Calculated properties

ordered In$_{0.6}$Al$_{0.4}$As (space group #8), (001) in-plane biaxial strain of +1.5%
functional: LDA
calculated band gap: 0.2 eV

Cd3ZnHgSeTe4 (space group C222)
functional: HSE06@PBE
calculated band gap: 1.0 eV

trigonal Se, (0001) in-plane biaxial strain of -0.8%
functional: HSE06@PBE
calculated band gap: 0.9 eV
measured: unstrained Se (P3121): band gap 1.8 eV (0 K)

WHfO$_{4}$ (space group #65), (001) in-plane biaxial strain of -1.5%
functional: r2SCAN
calculated band gap: 0.0 eV

WTa$_{3}$C$_{4}$ (space group #12), (001) in-plane biaxial strain of -3%
functional: PBEsol
calculated band gap: 0.0 eV

W3Cu (space group P2/m), on the lattice of W3Ag
functional: PBE
calculated band gap: 0.0 eV

ScYLa$_{2}$O$_{6}$ (space group #38)
functional: HSE06
calculated band gap: 4.8 eV

VAsO5 (space group P-1), +3% biaxial strain in the (001) plane
functional: vdW-DF2
calculated band gap: 1.2 eV

ScAgCs$_{2}$Cl$_{6}$ (space group #123), (001) in-plane biaxial strain of +0.75%
functional: LDA
calculated band gap: 0.0 eV

Al2AsSb (space group R3m)
functional: PBE
calculated band gap: 0.6 eV

Sn2SSe (space group P3m1)
functional: HSE06
calculated band gap: 0.0 eV

wurtzite GaP, (11$\bar{2}$0) in-plane biaxial strain of +4.5%
functional: r2SCAN
calculated band gap: 1.3 eV
measured: GaP (wurtzite, P63mc): band gap 2.13 eV (nanostructure, 4 K)

Zn$_{2}$CdP$_{2}$ (space group #111), 15 GPa
functional: HSE06
calculated band gap: 0.0 eV

Al$_{3}$As$_{2}$Sb (space group #8)
functional: HSE06
calculated band gap: 1.5 eV

Cr$_{2}$Ag$_{6}$O$_{8}$BrCl (space group #99), uniaxial ε_[100] = -3%, ε$_{⊥}$ = 0
functional: PBE
calculated band gap: 0.7 eV

PdCo (space group R-3m)
functional: revTPSS
remark: not the ground state
calculated band gap: 0.0 eV
measured: Pd0.5Co0.5 (alloy): band gap 0 eV (metallic, no gap)

ordered ZrS$_{1.5}$Te$_{0.5}$ (space group #156), (0001) in-plane biaxial strain of +1.5%
functional: PBE+D3(BJ)
calculated band gap: 0.0 eV

Pt, 4 GPa
functional: PBE
calculated band gap: 0.0 eV
measured: Pt (Fm-3m) at ambient pressure: band gap 0 eV (a metal, no gap)

WTiSi$_{4}$ (space group #38), -3.6% strain applied along the [001] axis
functional: r2SCAN
calculated band gap: 0.0 eV

PdNi3Si4 (space group Pm)
functional: vdW-DF
calculated band gap: 0.0 eV

SnGe$_{3}$Si$_{8}$ (space group #156), +2% strain applied along the [0001] axis
functional: MS2
calculated band gap: 0.3 eV

Ba$_{4}$P$_{2}$FCl (space group #12), (010) in-plane biaxial strain of +1%
functional: HSE06@PBE
calculated band gap: 1.8 eV

Ge$_{3}$SO$_{6}$ (space group #63), 1 GPa
functional: LDA
calculated band gap: 2.7 eV

AlGaO$_{3}$ (space group #31), (001) biaxial strain, ε$_{∥}$ = +1%, ε$_{⊥}$ = 0
functional: HSE06@PBE
calculated band gap: 4.3 eV
measured: AlGaO3 (alloy, R-3c): band gap 6.45 eV (film, XPS energy-loss onset)

AuBr (space group P42/ncm), +0.8% biaxial strain in the (001) plane
functional: PBE0@PBE
calculated band gap: 3.2 eV

GaPt$_{2}$La$_{2}$As (space group #44)
functional: optB88-vdW
calculated band gap: 0.0 eV

InGa3S4 (space group P3m1)
functional: HSE06@PBE
calculated band gap: 2.2 eV

ordered Si$_{0.5}$Ge$_{0.5}$ (space group #12), (100) biaxial strain, ε$_{∥}$ = +1.5%, ε$_{⊥}$ = 0
functional: GFN1-xTB (tight binding)
calculated band gap: 0.3 eV
measured: Si0.5Ge0.5 (alloy, amorphous): optical gap 1.45 eV (film, hydrogenated a-Si,Ge:H, about 50 at.% Ge, glow discharge, Tauc plot)

ordered Cd$_{0.5}$Zn$_{0.5}$S (space group #156)
functional: PBE0@PBE
calculated band gap: 3.2 eV

GaY$_{3}$O$_{6}$ (space group #146)
functional: HSE06@PBE
calculated band gap: 6.0 eV
measured: GaY3O6 (Cmc21): band gap 5.49 eV (powder, UV-visible absorption)

ZrOTe (space group #115)
functional: r2SCAN
calculated band gap: 0.0 eV

In2AlGaSSe3 (space group P3m1), +1.6% uniaxial strain along [1-100]
functional: PBE+D3(BJ)
calculated band gap: 0.5 eV